Calculations on Cu3TeS3Cl [R3m] (+1% biaxial strain in the (11-20) plane, other dimensions held) with PBE (remark: without LO-TO splitting) yield a highest zone-center phonon of 327 cm-1. Measurements on unstrained Cu3TeS3Cl (R3m) find a highest zone-centre phonon of 359 cm⁻¹ (powder, Raman). Calculations on InBAl2Sb4 [Pm] with PET-OMat-S+D3(BJ) (machine-learned potential) (remark: without LO-TO splitting) yield a highest zone-center phonon of 502 cm-1. With PBEsol, we obtain for PbGeTi2O6 [P4/mmm] (remark: without LO-TO splitting) a highest zone-center phonon of 765 cm-1. Calculations on In2GaN2As [Imm2] with PET-OMAD-S+D3(BJ) (machine-learned potential) (remark: without LO-TO splitting) yield a highest zone-center phonon of 573 cm-1. Calculations on InAlPSb [P3m1] with PBE+D3(BJ) (remark: without LO-TO splitting) yield a highest zone-center phonon of 409 cm-1. Calculations on AlSb [F-43m] (-1% uniaxial strain along [111]) with PBE (remark: without LO-TO splitting) yield a highest zone-center phonon of 309 cm-1. Experiment gives unstrained AlSb (F-43m) a highest zone-centre phonon of 319 cm⁻¹ (infrared reststrahlen reflectivity). With PET-MAD-S 1.6 (machine-learned potential), we obtain for InGa2N2As [Imm2] (remark: without LO-TO splitting) a highest zone-center phonon of 557 cm-1. With PBEsol, we obtain for HfSiC2 [P6_3mc] (at 5 GPa) (remark: without LO-TO splitting) a highest zone-center phonon of 863 cm-1. Calculations on CoNiCu2 [P3m1] with PET-OMat-S (machine-learned potential) (remark: without LO-TO splitting) yield a highest zone-center phonon of 293 cm-1. With PBE, we obtain for Al3NP2 [P3m1] (remark: without LO-TO splitting) a highest zone-center phonon of 656 cm-1. With SevenNet-l3i5 (machine-learned potential), we obtain for ruthenium disulfide (RuS2) [Pa-3] (on the lattice of RuSe2) (remark: without LO-TO splitting) a highest zone-center phonon of 297 cm-1. With PBE, we obtain for a sheet of TiSSe (remark: without LO-TO splitting) a highest zone-center phonon of 359 cm-1. Calculations on RbNa5S6 [Amm2] with PET-MAD-S 1.6 (machine-learned potential) (remark: without LO-TO splitting) yield a highest zone-center phonon of 495 cm-1. With revTPSS, we obtain for zinc-blende SiGe [F-43m] (at 2 GPa) (remark: without LO-TO splitting) a highest zone-center phonon of 419 cm-1. Experiment gives Si0.5Ge0.5 (diamond-type random alloy, Fd-3m) a highest zone-centre phonon of 490 cm⁻¹ (film, 300 K, Raman scattering). Calculations on Hf2Au [I4/mmm] (+4.5% biaxial strain in the (001) plane) with PET-OMat-S (machine-learned potential) (remark: without LO-TO splitting) yield a highest zone-center phonon of 156 cm-1. Calculations on marcasite-type RuSb2 [Pnnm] (+2% biaxial strain in the (001) plane, other dimensions held) with PBEsol (remark: without LO-TO splitting) yield a highest zone-center phonon of 225 cm-1.